First-principles data

Within HSEsol, YAlN₂ (Cm, monoclinic) (on the lattice of InAlN2) is found to have a computed electronic band gap of 2.83 eV.
In experiments on Cs3Sb2Cl9 (orthorhombic beta phase, Pnma) at ambient pressure, the optical gap is 2.86 eV (UV-vis absorption). alpha-Cs₃Sb₂Cl₉ (P321, trigonal) (at 2 GPa) was studied in rev-vdW-DF2, where its computed direct gap Eg,dir equals 2.092 eV.
Within DFT (PBE), Li₈PbO₆ (R3̄, rhombohedral) (-0.8% uniaxial strain along [0001]) (remark: doubtful) is found to have an orientationally averaged effective hole mass (harmonic average) of 1.560 m0.
RuMnS₄ (Cmmm, orthorhombic) was studied in DFT (PBEsol) (remark: not the ground state), where its magnetization M equals 0.33 μB per atom.
Within DFT (PBEsol), Pb₂CuH₆ (I4/mmm, tetragonal) is found to have a calculated density of 8.484 g/cm3, a mean nearest-neighbour distance of 1.985 Å, a lattice parameter along the a axis of 3.762 Å, a c-axis length of 13.39 Å and a mean distance d_avg of the 2 nearest atoms from the Cu site of 1.571 Å.
V₂Ir₃Cu₃ (P4̄m2, tetragonal) (at 20 GPa) was studied in DFT (PBEsol), where its lattice parameter along the a axis equals 3.596 Å, its c-axis length equals 7.411 Å, its calculated density equals 15.06 g/cm3, its mean nearest-neighbour distance equals 2.532 Å, its shortest center-to-vertex distance in the V coordination polyhedron equals 2.521 Å and its first-shell V bond distance (max.) equals 2.644 Å.
Experimentally, CsVMo2O8 (P-3m1) has a volume of 18.45 Å³/atom (diffraction). CsVMo₂O₈ (P3̄m1, trigonal) was studied in PW91, where its atomic volume equals 19.6 A^3/atom.
Mn₂AlBi (Pmn2₁, orthorhombic) was studied in DFT (PBEsol), where its magnetization M equals 1.44 μB per atom.
Measurements on Cu (Fm-3m) find a C44 of 75.4 GPa (single crystal, 298 K, adiabatic), a Poisson's ratio of 0.35 (fcc), a longitudinal speed of sound of 4800 m/s, or 4.8 km/s (298 K, approximate typical value), a transverse speed of sound of 2260 m/s (mean value) and a Debye temperature of 315 K (3-layer polytype, calorimetric, fitted where Cm = half of 3R). Within WC, Cu (Fm-3m) is found to have an elastic stiffness constant C44 of 88.13 GPa, a Hill-averaged Poisson ratio of 0.345, a longitudinal sound speed in the polycrystalline material of 5.098 km/s, a S-wave velocity of the polycrystalline material of 2.482 km/s and an elastic-constant Debye temperature TD of 367.8 K.
Within optB88-vdW, SrCaHfAlO6 (F-43m) is found to have a density of states within about 0.2 eV of the Fermi energy of 0.444 states/eV per atom.
Within DFT (PBEsol), Hf2Sn2SeS7 (P1) (+1.5% biaxial strain in the (001) plane) is found to have a computed direct gap Eg,dir of 0.309 eV.
Cd4S2SeTe (P3m1) was studied in MACE-MPA-0 (machine-learned potential), where its elastic stiffness constant C44 equals 12.19 GPa, its Hill-averaged Poisson ratio equals 0.352, its longitudinal sound speed in the polycrystalline material equals 3.450 km/s, its S-wave velocity of the polycrystalline material equals 1.649 km/s and its elastic-constant Debye temperature TD equals 178.2 K.